DFT results

Calculations on Sc2MgRh (No. 123) with DFT-r2SCAN yield a resistivity times mean free path along worst axis of 17.3 ×10⁻¹⁶ Ω m².

With DFT-HSE06, we obtain for Mg2Ti7O15 (No. 11) a sizes of the largest moments within atomic spheres (Ti) of 0.65 μB.

Calculations on C34H35N3O2 (P1) with r2SCAN+rVV10 shifted to the HSE06 gap yield a refractive index at 589 nm (at 27° from b) of 1.64, a refractive index at 589 nm (at 12° from a) of 1.82 and a refractive index at 589 nm (at 39° from c) of 2.03.

With DFT-r2SCAN, we obtain for CaMg2ZnF8 (No. 65) a quadrupole coupling size (Mg) of 5.65 MHz, a highest NQR line (Mg) of 1.65 MHz, a field gradient Vzz (Zn) of 1.37 ×10²¹ V/m², a field gradient's asymmetry (Zn) of 0.38, a quadrupole coupling size (Zn) of 4.05 MHz and a highest NQR line (Zn) of 1.18 MHz.

With DFT-r2SCAN, we obtain for CoNi2Ir (No. 25) a nearest neighbours (Ni–Ni) of 2.49 Å, a nearest neighbours (Co–Ni) of 2.51 Å and a nearest neighbours (Co–Ir) of 2.53 Å.

With r2SCAN+rVV10, we obtain for Ag2CuSiTe4 (No. 82) a permittivity at 633 nm (ε1) of 7.0 and a permittivity at 633 nm (ε2) of 4.0.

With DFT-r2SCAN, we obtain for ZnCo4Se8 (No. 216) a states at the Fermi level per eV per atom of its element (Zn 3d) of 0.038, a states at the Fermi level per eV per atom of its element (Co 3d) of 0.87 and a states at the Fermi level per eV per atom of its element (Se 4p) of 0.65.

Calculations on Rb2Ge3Br8 (C2/m) with r2SCAN+rVV10 shifted to the HSE06 gap yield an onset of direct absorption at 1 per μm of 3.80 eV, a theoretical onset above band gap of 0.38 eV, an onset of direct absorption at 10 per μm of 3.94 eV, a direct absorption at 589 nm of 0.00 per μm and an efficiency of an ideal solar cell 0.5 μm thick by direct absorption of 0.5 %.

With r2SCAN+rVV10, we obtain for calcium bromide chloride (CaBrCl) (No. 11) an electrons per atom (filled shells, Br 4p) of 5.7, a band centre from the valence band top (filled shells, Br 4p) of -1.16 eV, an electrons per atom (filled shells, Cl 3p) of 5.8 and a band centre from the valence band top (filled shells, Cl 3p) of -1.90 eV.

Calculations on YbB4 (P4/mbm) with DFT-r2SCAN yield a shear modulus of 136 GPa, a Young's modulus of 320 GPa, a Poisson ratio of 0.17, a density of 7.15 g/cm³, a hydrostatic bulk modulus of 163 GPa and a universal anisotropy index of 0.50. When it is measured, the density is 7.31 g/cm³ (tetragonal).

With DFT-r2SCAN, we obtain for Hf3NiSi3 (No. 12) a field gradient Vzz (Ni) of 2.33 ×10²¹ V/m², a field gradient's asymmetry (Ni) of 0.44, a quadrupole coupling size (Ni) of 9.12 MHz and a highest NQR line (Ni) of 4.70 MHz.

With r2SCAN+U, we obtain for Ba3Fe2TiO9 (No. 164) a hole mass (in the ab plane) of 2.1 m_e and a hole mass (along c) of 13 m_e.

Calculations on Fe4Al3Si (No. 123) with DFT-r2SCAN yield an interband ε2 (0.5 eV) of 74, an interband ε2 (0.75 eV) of 57, an interband ε2 (1 eV) of 29, an interband ε2 (1.25 eV) of 20, an interband ε2 (1.5 eV) of 20 and an interband ε2 (2 eV) of 16.

With DFT-r2SCAN, we obtain for Ba3CaTe2O9 (No. 164) a colour CIELAB (L*) of 35, a colour CIELAB (a*) of 18, a colour CIELAB (b*) of 0.00 and a colour CIELAB (C*) of 18.

Calculations on CaScNi2Ge2 (No. 164) with DFT-r2SCAN yield a permittivity at 633 nm (ε1) of 6.2 and a permittivity at 633 nm (ε2) of 16.

Calculations on FePt4CuGa2 (No. 123) with DFT-r2SCAN yield a states at the Fermi level per eV per atom of its element (Fe 3d) of 0.79, a states at the Fermi level per eV per atom of its element (Pt 5d) of 0.24, a states at the Fermi level per eV per atom of its element (Cu 3d) of 0.11, a states at the Fermi level per eV per atom of its element (Ga 4s) of 0.050 and a states at the Fermi level per eV per atom of its element (Ga 4p) of 0.25.

With DFT-HSE06, we obtain for Cs2YInI6 (No. 225) a theoretical least direct gap of 2.94 eV, a theoretical band gap with spin-orbit coupling of 2.86 eV and a theoretical least direct gap with spin-orbit coupling of 2.86 eV.

With r2SCAN+U, we obtain for alpha-iron(II) molybdate a formation energy of -1.84 eV per atom. When it is measured, the formation enthalpy is -1.831 eV/atom (298 K, Kubaschewski's thermochemical tables).

With DFT-r2SCAN, we obtain for MgAu5Zn6 (No. 71) a permittivity at 633 nm (ε1) of -19 and a permittivity at 633 nm (ε2) of 17.

With DFT-r2SCAN, we obtain for Co3CuSb12 (No. 148) a states at Fermi level with spin-orbit coupling of 0.29 per eV per atom.

Calculations on Hf2ZrPt9 (No. 123) with DFT-r2SCAN yield a plasma frequency of 2.27 eV, a rms Fermi velocity of 7.85 ×10⁵ m/s, a resistivity times mean free path of 81.1 ×10⁻¹⁶ Ω m², a lowest plasma frequency of 2.25 eV, a highest plasma frequency of 2.28 eV and a resistivity times mean free path along best axis of 80.9 ×10⁻¹⁶ Ω m².

With r2SCAN+U, we obtain for Ba2MnSi2O7 (No. 136) a theoretical least direct gap of 3.60 eV.

With DFT-r2SCAN, we obtain for Ba2Au6InGa (No. 12) a volume of 26.0 Å³ per atom.

With DFT-r2SCAN, we obtain for PdCrO4 (Cmcm) a nearest neighbours (Cr–O) of 1.62 Å and a nearest neighbours (Pd–O) of 2.09 Å.